DFT results

## tetragonal Rb2SnH5F in I4mm, #107, uniaxial strain ε = +0.75% along [100]
PBEsol results
volume: 16.9 Å³/atom

## rhombohedral Y5C in R-3m, #166
PBEsol results
volume: 26.7 Å³/atom

## monoclinic NbOCl2 (niobium(IV) oxychloride) in C2/m, #12
SCAN+rVV10 results
volume: 20.0 Å³/atom

## triclinic ordered PdSe0.875S0.125 in P1, #1, external pressure of 1.5 GPa
MACE-MPA-0 (machine-learned potential) results
volume: 20.2 Å³/atom

## cubic Y4P3Bi in Pm-3m, #221
SOGGA11 results
volume: 25.5 Å³/atom

## tetragonal MnFe2Al3 in P4/mmm, #123
WC results
volume: 12.0 Å³/atom

## D019 WIr3, under biaxial strain of -1.6% in the (11-20) plane
r2SCAN results
volume: 14.2 Å³/atom
lab value: unstrained WIr3 (P63/mmc): volume 14.35 Å³/atom (diffraction)

## Zr2NbSi2 in P4/mbm, -2.4% uniaxial strain along [110]
r2SCAN results
volume: 17.5 Å³/atom

## rhombohedral BaPb3 in R-3m, #166
r2SCAN results
volume: 34.2 Å³/atom

## Sc4ZrZn5 in P4/mmm
BEEF-vdW results
volume: 18.9 Å³/atom

## Rh in Fm-3m
CHGNet 0.3.0 (machine-learned potential) results
volume: 14.2 Å³/atom
lab value: volume 13.75 Å³/atom (diffraction)

## RbCdInI4Br2 in C2, -0.75% biaxial strain in the (001) plane
PET-MAD-S 1.6 (machine-learned potential) results
volume: 42.1 Å³/atom

## trigonal LiHf2Cl6 in P-31m, #162, external pressure of 1.5 GPa
HSE06 results
volume: 21.0 Å³/atom

## Au3InSb2 in Cmcm
r2SCAN results
volume: 23.3 Å³/atom

## rhombohedral In4Al3NAs6 in R3m, #160, under biaxial strain of +3% in the (0001) plane
PET-OMAD-S+D3(BJ) (machine-learned potential) results
volume: 24.2 Å³/atom

## monoclinic ordered Ta0.25Nb0.75C in P2_1/m, #11, external pressure of 3 GPa
PBEsol results
volume: 10.9 Å³/atom

## tetragonal HfNi2Al5 in I4/mmm, #139
HSE06 results
volume: 14.3 Å³/atom

## orthorhombic TaCoNi in Cmcm, #63
optB88-vdW results
volume: 13.0 Å³/atom

## ErCoC in P42/mmc, -1.6% uniaxial strain along [100]
r2SCAN results
remark: doubtful: the cells may be in different spin or electronic states, so their differences needn't come from the stated change
volume: 14.5 Å³/atom

## monoclinic Yb4SiSe3 in P2/c, #13
r2SCAN results
volume: 24.8 Å³/atom

## rhombohedral Sb4S3 in R-3m, #166, under biaxial strain of -2% in the (0001) plane
BEEF-vdW results
remark: doubtful: it relaxed to a cell whose proportions differ from the given one's by over 8%
volume: 29.7 Å³/atom

## monoclinic BiSb3S2Se2Te2 in Pm, #6
HSE06+D3 results
volume: 28.9 Å³/atom

## Sn4GeSi3 in Cm, -0.8% biaxial strain in the (001) plane
SevenNet-0 (machine-learned potential) results
volume: 27.9 Å³/atom

## Ti4Se5S3 in Pm
r²SCAN+rVV10 results
volume: 21.4 Å³/atom

## C3H5As3O8 in Cmc21
HSE06+D3(BJ) results
volume: 11.1 Å³/atom

## NbNi7 in P-6m2
GAM results
volume: 11.7 Å³/atom

## tetragonal SrMgCr2O8 in I-4m2, #119
SCAN+rVV10 results
volume: 13.3 Å³/atom

## WAu3 in Pmmn, -0.75% uniaxial strain along [010]
PBEsol results
volume: 16.5 Å³/atom

## orthorhombic ordered Ta0.5Nb0.5 in Pmm2, #25
r²SCAN+SOC results
volume: 18.0 Å³/atom

## Zr4C2NO in R-3m
SevenNet-l3i5 (machine-learned potential) results
volume: 12.9 Å³/atom

## Rb2TeCl4Br2 in I4/mmm, +0.8% uniaxial strain along [110]
PBEsol results
volume: 30.9 Å³/atom

## tetragonal Ti3WRu3Co in P4mm, #99
r2SCAN results
volume: 14.2 Å³/atom